| compound | space group | system | theory | remark | work function φ [eV] | measured |
|---|---|---|---|---|---|---|
| Zr2Co3Al | P63/mmc | (10-10) surface, 13.1 Å film | r2SCAN+rVV10 | - | 3.9 | - |
| TiTa2Si2 | P4/mbm | (100) surface, 13.2 Å film | r2SCAN | - | 4.3 | - |
| BiIn2Au2(100) surface | Cmc2_1 | 8.6 Å film | HISS | - | 4.3 | - |
| InAu2Y(11-20) surface | P6_3/mmc | 9.4 Å film | r2SCAN+SOC | - | 4.1 | - |
| orthorhombic IrSi(110) surface | - | 7.0 Å film | HSE06 | doubtful: the k-mesh, or the interpolation on it, may be too coarse | 4.9 | IrSi (Pnma): work function 5.08 eV (photoemission in UHV) |
| MnFe2Ni2 | P4/mmm | (110) surface, 6.9 Å film | PBEsol | doubtful | 4.6 | - |
| Sc4Ge2O | I4/mmm | (100) surface, 4.1 Å film | PBEsol | - | 2.9 | - |
| Ni2PtCo3 | - | (100)-oriented film, about 11 Å thick (on the ordered crystal's own axes), with Pd for the outermost Ni | HISS | doubtful: the k-mesh, or the interpolation on it, may be too coarse | 4.3 | - |
| Pd3NbMg2(110) surface | P4/mmm | 4.1 Å film | r2SCAN+D3(BJ)-ATM | - | 4.1 | - |
| BaSbAs | P3m1 | (11-20) surface, 12.0 Å film | PBEsol | - | 3.3 | - |
| L12 Rh3Ta(111) surface | - | 13.3 Å film | r2SCAN+SOC | - | 4.9 | - |
| TlCrO2Cl2 | Pmm2 | sheet, 2 layers | vdW-DF2 | doubtful | 6.8 | - |
| TiIrAl2 | I-4m2 | (100) surface, 11.7 Å film | vdW-DF-cx | - | 4.1 | - |
| Nb5Ru | P4/mmm | (110) surface, 6.8 Å film | r2SCAN | - | 4.5 | - |
| CoTi4Ge3(101) surface | I4/mcm | 11.0 Å film | HISS | - | 4.0 | - |
| Ga5Mn2(100) surface | P4/mbm | 8.7 Å film | PBEsol | - | 4.2 | - |
| Ag3AuBa3(001) surface | C2/m | 15.9 Å film | r2SCAN+SOC | - | 2.4 | - |
| FeNaP(101) surface | P4/nmm | 9.8 Å film | r2SCAN+rVV10 | - | 3.8 | - |
| Ru2CoCuAl4 | - | (110) film, about 8 Å thick | LDA | - | 4.8 | - |
| ZrSi2-type HfGe2(110) surface | - | 7.3 Å film | r2SCAN | - | 3.3 | - |
| ZrGe3(001) surface | Cmcm | 11.5 Å film | r2SCAN+SOC | - | 4.4 | - |
| YMg2As2 | - | (11-20)-oriented film, about 11 Å thick (on the ordered crystal's own axes), with In for the outermost Mg | HISS+SOC | - | 3.6 | - |
| In2AgAsSe2(100) surface | I-4m2 | 6.4 Å film | r2SCAN | - | 4.7 | - |
| Al6Ni5Ru(010) surface | Cmmm | 18.4 Å film | r2SCAN | - | 4.9 | - |
| NiRh3Ru4(11-20) surface | P-6m2 | 5.4 Å film | PBEsol | - | 4.7 | - |
| Pd2ZrMg(110) surface | P4/mmm | 9.1 Å film | HSEsol | - | 3.9 | - |
| Mo3Ta4(11-20) surface | R3m | 6.8 Å film | PBEsol | - | 4.8 | - |
| TaSr2O4(100) surface | I4/mmm | 10.0 Å film | r2SCAN+D3(BJ)-ATM | - | 2.8 | - |
| Pd3RhSc4(110) surface | P4/mmm | 4.5 Å film | PBEsol | - | 3.5 | - |
| Hf3Si(110) surface | I-4 | 7.6 Å film | MS-PBEl | - | 3.3 | - |
| SnNi2Zr2(100) surface | P4_2/mnm | 3.5 Å film | HSE06 | - | 3.7 | - |
| Ba2AuSe | Pmmn | (001) surface, 9.4 Å film | LDA | - | 1.7 | - |